First-principles data

[r2SCAN] LiNb2O5 (space group Cc): magnetization M = 0.00 μB/atom
[r2SCAN] intermetallic ThNiHg (space group Cmcm, #63): magnetization M = 0.00 μB/atom
[HSEsol] Ge3Te4 (space group Pna21, #33): magnetization M = 0.00 μB/atom
[r2SCAN] potassium oxalate (space group Pbam, #55): magnetization M = 0.00 μB/atom
[r2SCANh] bismuth orthoborate (space group P21/c, #14): magnetization M = 0.00 μB/atom
[HSE06] Bi2Mo3O12 (space group P21/c): magnetization M = 0.00 μB/atom
[r2SCAN0] basic lead chromate (space group C2/m, #12): magnetization M = 0.00 μB/atom
[r2SCAN] HfVMo (space group Imma): magnetization M = 0.00 μB/atom
[vdW-DF-cx] BaBiSb (space group P21/m): magnetization M = 0.00 μB/atom
[r2SCAN+rVV10] Ca5Sn2As6 (calcium tin arsenide) (space group Pbam, #55): magnetization M = 0.00 μB/atom
[r2SCAN] La2Zn5Pb (space group Cmcm): magnetization M = 0.00 μB/atom
[r2SCAN] HfNbP (hafnium niobium phosphide) (space group P-62m, #189): magnetization M = 0.00 μB/atom
[r2SCAN] intermetallic Y2Al2Sn3 (space group C2/m, #12): magnetization M = 0.00 μB/atom
[r2SCAN+rVV10] Cu2BeSiTe4 (space group I-42m, #121): magnetization M = 0.00 μB/atom
[r2SCAN] LiMgInO3 (space group Imm2): magnetization M = 0.00 μB/atom
[r2SCAN] Y5N (yttrium nitride) (space group R-3m, #166): magnetization M = 0.10 μB/atom
[r2SCAN] HgZn2S3 (mercury zinc sulfide) (space group Cc, #9): magnetization M = 0.00 μB/atom
[r2SCAN+rVV10] elpasolite cesium sodium bismuth chloride: magnetization M = 0.00 μB/atom
[PBE0] LuTiTaO6 (lutetium titanium tantalum oxide) (space group P21/c, #14): magnetization M = 0.00 μB/atom
[r2SCAN] Y2SeS2 (space group Pnma, #62): magnetization M = 0.00 μB/atom
[r2SCAN] intermetallic UAl (space group Cmcm, #63): magnetization M = 0.00 μB/atom
[r2SCAN+U] lead cobalt tungstate (space group C2/m, #12): magnetization M = 0.00 μB/atom
[r2SCAN] Ta2Ru5SiB2 (space group P4/mbm, #127): magnetization M = 0.00 μB/atom
[r2SCAN+rVV10] KIn5S8 (space group Cm): magnetization M = 0.00 μB/atom
[r2SCAN+rVV10] Hf3AlN (hafnium aluminum nitride) (space group Cmcm, #63): magnetization M = 0.00 μB/atom
[r2SCAN+U] Sr3MnTi2O9 (strontium manganese titanium oxide) (space group P-3m1, #164): magnetization M = 0.00 μB/atom
[r2SCAN] Ba2Fe2OS2F2 (space group I4/mmm, #139): magnetization M = 0.00 μB/atom
[r2SCAN] intermetallic BaHg2Sn2 (space group C2/m, #12): magnetization M = 0.00 μB/atom
[r2SCAN] Co2NbGa (space group Fm-3m): magnetization M = 0.50 μB/atom; vs lab value: saturation moment per atom = 0.3475 μB
[r2SCAN] LuGe2 (lutetium germanide) (space group Cmcm, #63): magnetization M = 0.00 μB/atom
[r2SCAN] intermetallic DyCu4In (space group F-43m, #216) (remark: 4f moments left out): magnetization M = 0.00 μB/atom
[r2SCAN] Sc4CP2 (space group Pbam, #55) (remark: the magnetic order is undecided): magnetization M = 0.17 μB/atom